Computed values

Crystal & Symmetry & Method & Result & expt. \\
\hline
monoclinic copper germanium sulfide & - & r2SCAN & calculated Eg (direct) 0.41 eV & band gap 1.59 eV (exciton photoluminescence) \\
La3CuO2S3 & Pnma & vdW-DF-cx & cell length a 13.925 Å; cell length b 3.904 Å; cell parameter along the c axis 12.385 Å & a = 14.032, b = 3.934, c = 12.521 Å (diffraction, on the paper's own axes) \\